Cu(OH)Cl (P21/c): theory against experiment

Bulk modulus
- calculated, r²SCAN+rVV10: 51.5 GPa
- experiment: 49.2 GPa (monoclinic Phase-I, powder, 300 K, high-pressure synchrotron XRD)

Volume
- calculated, DFT (r2SCAN): 12.84 Å³/atom
- calculated, r²SCAN+rVV10: 12.52 Å³/atom
- calculated, r²SCAN+U+rVV10: 12.56 Å³/atom
- experiment: 12.85 Å³/atom (diffraction)

Band gap
- calculated, DFT (r2SCAN): 0.93 eV
- calculated, r²SCAN+rVV10: 0.93 eV
- calculated, r²SCAN+U+rVV10: 1.80 eV
- calculated, hybrid DFT (HSE06): 3.31 eV
- experiment: 2.4 eV (optical gap, roughly, taking the absorption edge as indirect, at room temperature, by optical absorption, on a powder)